First-principles data

| crystal | symmetry | system | functional | volume [Å³ per atom] | expt. |
|---|---|---|---|---|---|
| Cu₂InAlO₄ | P-3m1 | +1% biaxial strain in the (10-10) plane | DFT (PBEsol) | 11.9 | - |
| In2Al2NSb3 | Pmm2 | - | DFT (PBE) | 26.5 | - |
| orthorhombic barium bromide | - | - | DFT (PBE) | 35.5 | volume 33.90 Å³/atom (diffraction) |
| IrIn₆Sn₂O₈ | Fm-3m | - | SevenNet-0 (machine-learned potential) | 16.7 | - |
| Fe₆AlSbN₂ | Fm-3m | - | DFT (PBE) | 11.5 | - |
| KScTi2O6 | Amm2 | - | SevenNet-l3i5 (machine-learned potential) | 12.4 | - |
| W₃MoSe₆Te₂ | Pm | - | PBE+D3(BJ) | 21.0 | - |
| HfTi₂Nb₂N₅ | R3m | +1% uniaxial strain along [0001] | MACE-MPA-0 (machine-learned potential) | 10.6 | - |
| SrAs₂O₆ | P-31m | - | vdW-DF | 13.7 | - |
| Na3SbS4 | I-43m | - | AM05 | 23.4 | Na3SbS4 (P-421c): volume 23.39 Å³/atom (diffraction) |
| InLiO | P4/mmm | - | RPBE | 14.6 | - |
| Pd₃Ge | Pm-3m | - | DFT (LDA) | 14.2 | - |
| HfZrO₄ (HZO) | Cmmm | - | MACE-MPA-0 (machine-learned potential) | 13.0 | - |
| HfZr2TiO8 | Pmm2 | - | PET-OMat-S (machine-learned potential) | 11.1 | - |
| Pb₅Cl₂Br₈ | P4/n | - | DFT (PBEsol) | 29.4 | - |
| K₆MnTe₄ | P6₃mc | spins ferromagnetic | DFT (PBEsol) | 38.4 | K6MnTe4 (P63mc): volume 39.30 Å³/atom (diffraction) |